Simulation summary

formula & symmetry & theory & result & measured \\
\hline
Ti$_{2}$InC MAX phase & - & optB86b-vdW & lattice constant a 3.126 Å; lattice constant c 14.072 Å & a = 3.13, c = 14.06 Å (MAX phase) \\
MnP-type IrSi & Pnma & PBE & lattice constant a 5.573 Å; lattice constant b 3.278 Å & a = 5.546 Å (powder, on the paper's own axes) \\
BaSi$_{2}$O$_{5}$ & Pnma & HSEsol & lattice constant a 13.425 Å; lattice constant b 7.646 Å; lattice constant c 4.610 Å & a = 13.538, b = 7.696, c = 4.636 Å (powder XRD, on the paper's own axes) \\
LaIr$_{2}$ & Fd$\bar{3}$m & r2SCAN & lattice constant a 7.702 Å & a = 7.686 Å (C15 Cu2Mg type) \\